compound, space group, case, method, remark, result, measured
tetragonal platinum monosulfide, -, "under uniaxial strain of +1% in the [001] direction, other dimensions fixed", SevenNet-0 (machine-learned potential), -, "energy relative to the unstrained cell 1.565 meV/atom; uniaxial stress, positive in tension 2.575 GPa", -
ordered Ta0.5Nb0.5N, P-6m2, -, r²SCAN, doubtful, density of states within about 0.2 eV of the Fermi level 0.045 states/eV per atom, -
Al2W3Nb3, R32, -, r²SCAN, -, energy of formation -0.1 eV/atom, -
zinc-blende BP, F-43m, -1.5% biaxial strain in the (111) plane, PBE+D3(BJ), -, mean electron mass 0.33 m_e, "unstrained BP (zincblende, F-43m): electron mass = 0.67 m_e (300 K)"
marcasite-type ruthenium diarsenide, Pnnm, "(100) biaxial strain, ε = -2.25%", GGA-PBEsol, -, "energy relative to the unstrained cell 17.39 meV/atom; mean in-plane stress, positive in tension -7.591 GPa", -
fluorite calcium fluoride, -, -, HSE, -, calculated smallest direct gap 9.762 eV, smallest direct gap = 12.1 eV (far-UV reflectance)
magnesium germanium nitride, R3m, -, PET-MAD-S 1.6 (machine-learned potential), -, energy of formation -0.5 eV/atom, -
Ga3Ni2, P-3m1, -, r²SCAN, -, energy of formation -0.4 eV/atom, -
AlBPSb, P3m1, at 6 GPa, GGA-PBEsol, -, volume 18 Å³/atom, -
CuLaS2, R-3m, -, GGA-PBEsol, -, lowest optical phonon at the zone centre (negative if imaginary) 68.77 cm⁻¹, -
zincite (zinc(II) oxide), -, P = 8 GPa, PET-OMAD-S (machine-learned potential), -, volume 11 Å³/atom, ZnO (P63mc) at ambient pressure: volume = 11.80 Å³/atom (diffraction)
ordered ZnTe0.5S0.5, P-4m2, -, PET-OMAD-S (machine-learned potential), -, bulk modulus 60 GPa, -
zinc-blende CdTe, F-43m, +1% biaxial strain in the (001) plane, mBJ, -, hole mass (harmonic mean over directions) 0.298 m_e, unstrained CdTe (F-43m): hole mass = 0.72 mₑ (of the heavy hole)
YLuPt2Sb2, P-4m2, -, optB88-vdW, doubtful: it includes the strain energy of another functional's geometry, energy of mixing from YPtSb and LuPtSb in the F-43m structure 1.670 meV/atom, -
RhAgO2, R-3m, constrained to the NaRhO2 lattice, GGA-PBE, -, calculated band gap 0.2 eV, -
Sn3Au, Pm-3m, -, GGA-PBEsol, -, energy of formation 0.0 eV/atom, -
wurtzite AlN, P63mc, -0.75% biaxial strain in the (0001) plane, PET-MAD-S 1.6+D3(BJ) (machine-learned potential), -, volume 10 Å³/atom, unstrained AlN (P63mc): volume = 10.43 Å³/atom (diffraction)
rocksalt calcium selenide, -, "(001) biaxial strain, ε = -3%", PBE0, -, calculated smallest direct gap 4.512 eV, unstrained CaSe (Fm-3m): smallest direct gap = 4.9 eV
Ti2CS, P6_3/mmc, -, GGA-PBEsol, -, phonon-limited resistivity at 300 K 15 μΩ cm, "resistivity = 52 μΩ cm (211 MAX phase, 300 K)"
hcp lutetium, -, P = 8 GPa, GGA-PBEsol, -, lowest optical phonon at the zone centre (negative if imaginary) 76.95 cm⁻¹; resistivity from phonons at 300 K (in the basal plane) 51.45 μΩ cm; resistivity from phonons at 300 K (along c) 25.68 μΩ cm; electron-phonon coupling constant λ 0.750; electrons' mean free path at 300 K 2.377 nm, "Lu (P63/mmc) at ambient pressure: resistivity = 76.6 μΩ cm (in the basal plane, 295 K, handbook value), resistivity = 34.7 μΩ cm (along c, 295 K, handbook value), electron–phonon coupling constant = 0.31"
body-centered cubic molybdenum, -, "under uniaxial strain of +3% in the [111] direction, other dimensions fixed", GGA-PBEsol, -, phonon-limited resistivity at 300 K 6 μΩ cm, unstrained Mo (Im-3m): resistivity = 5.2 μΩ cm (bulk)
Mo2TaC2N, P-3m1, -, r²SCAN, -, volume 11 Å³/atom, -
rocksalt strontium sulphide, Fm-3m, uniaxially strained by +1.2% along [111], PET-MAD-S 1.6+D3(BJ) (machine-learned potential), -, "energy relative to the unstrained cell 0.793 meV/atom; uniaxial stress, positive in tension 0.824 GPa", -
rocksalt hafnium monocarbide, Fm-3m, -, r²SCAN, -, "density of states within about 0.4 eV of the Fermi level 0.128 states/eV per atom; Drude plasma energy (mean over directions) 3.670 eV; resistivity times mean free path, ρλ (mean over directions) 27.97 10⁻¹⁶ Ω m²", -